| Crystal | Space group | Case | Functional | Remark | Result | experiment |
|---|---|---|---|---|---|---|
| Co2B (dicobalt boride) | I4/mcm, #140 | - | HSEsol | - | net moment 0.96 μB/atom | net moment = 0.54 μB/atom (at a low temperature, by magnetometry, on a single crystal) |
| I6 Po1 Rb2 | I4/m, #87 | - | LDA | - | lowest optical phonon at the zone centre (negative if imaginary) 25.50 cm⁻¹ | - |
| Li1 Rh1 Sn1 Zr1 | F-43m, #216 | -1.5% biaxial strain in the (001) plane | evGW@r2SCAN | - | theoretical smallest direct gap 2.128 eV | - |
| A15 Nb3Sb | - | at 4 GPa | PBEsol+DMFT | - | theoretical band gap 0.00 eV | Nb3Sb (Pm-3n) at ambient pressure: band gap = 0 eV (a metal, no gap) |
| Ag1 Cl4 Cs2 F2 Tl1 | I4/mmm, #139 | - | r²SCAN | - | energy of formation -1.74 eV/atom | - |
| Ba1 Ca3 Se4 | P4/mmm, #123 | - | SG4 | - | bulk modulus 47 GPa | - |
| Cd1 Mg2 Se4 Zn1 | P-4m2, #115 | - | MACE-MPA-0 (machine-learned potential) | - | shear modulus (Hill average) 17.82 GPa; Young's modulus (Hill average) 47.38 GPa; elastic constant C11 76.14 GPa; elastic constant C12 23.04 GPa; elastic constant C13 39.44 GPa; elastic constant C33 60.08 GPa | - |
| C1 Hf1 N3 Zr3 | Pm-3m, #221 | - | HSE03 | - | density of states within about 0.2 eV of the Fermi level 0.245 states/eV per atom; shear modulus (Hill average) 185.9 GPa; Young's modulus (Hill average) 452.9 GPa; elastic constant C11 558.2 GPa; elastic constant C12 122.6 GPa; elastic constant C44 167.2 GPa | - |
| B1 Hf4 N1 | Cmmm, #65 | - | r²SCAN | - | electron-phonon coupling constant λ 0.452; electrons' mean free path at 300 K 4.123 nm | - |
| L12 Pt3Cd | - | on the lattice of Pt3In | r2SCAN+rVV10 | - | theoretical band gap 0.00 eV | - |
| CaO2 (calcium peroxide) | Immm, #71 | at 10 GPa | HSE06+BSE | - | binding energy of the lowest direct exciton 1.933 eV; refractive index at 589 nm with excitons 1.819 | CaO2 (tetragonal, I4/mmm) at ambient pressure: refractive index = 1.895 (at 589 nm) |
| In2 Sc3 Sn1 | P4/mmm, #123 | - | PET-MAD-S 1.6 (machine-learned potential) | - | highest zone-centre vibration of the computed cell 232.2 cm⁻¹ | - |
| Br6 Cd1 In1 Rb1 | P312, #149 | - | DD-RSH-CAM | - | theoretical smallest direct gap 5.591 eV | - |
| Au1 Cu1 Ga1 La1 | R3m, #160 | - | r²SCAN | - | density 9.235 g/cm³; mean distance to the nearest neighbour 2.712 Å; lattice constant a 4.389 Å; mean distance from the Au site to its 7 nearest neighbours 2.810 Å | - |
| Co1 Ga1 Ir2 | P4/mmm, #123 | - | HSE06 | not the ground state; doubtful | volume 13.5 Å³/atom | - |
| Mo3 Nb1 W1 | Cmcm, #63 | - | HSE06 | - | theoretical band gap 0.00 eV | - |
| Mo2RuIr5Al4 | I4/mmm | - | GGA-PBEsol | - | density of states within about 0.4 eV of the Fermi level 0.320 states/eV per atom; shear modulus (Hill average) 156.2 GPa; Young's modulus (Hill average) 393.2 GPa; highest zone-centre vibration of the computed cell 382.9 cm⁻¹; Poisson's ratio (Hill average) 0.259; longitudinal speed of sound in a polycrystal 5.904 km/s | - |
| CaMgC4 | Cmmm | - | r²SCAN | - | lattice constant a 5.534 Å; lattice constant b 6.301 Å; lattice constant c 5.205 Å; density 2.058 g/cm³; mean distance to the nearest neighbour 1.610 Å | - |
| Au1 Mg4 Pd2 Rh1 | R-3m, #166 | - | HSE06 | - | density of states within about 0.2 eV of the Fermi level 0.371 states/eV per atom | - |
| Cd1 Se3 Te2 Zn4 | Imm2, #44 | - | DD-r2SCANH | - | theoretical band gap 2.06 eV | - |
| Fe1 O6 Pb2 W1 | Fm-3m, #225 | - | AM05 | - | net moment 0.40 μB/atom | - |
| Al3 As5 Ga1 Sc1 | Imm2, #44 | - | HSE06 | - | theoretical band gap 1.86 eV | - |
| Cs1 Ge2 K1 Pd1 | P-6m2, #187 | - | DSH | - | theoretical smallest direct gap 1.150 eV | - |
| Hf2CSn MAX phase | P63/mmc, #194 | - | optB88-vdW | - | density of states within about 0.2 eV of the Fermi level 0.375 states/eV per atom | - |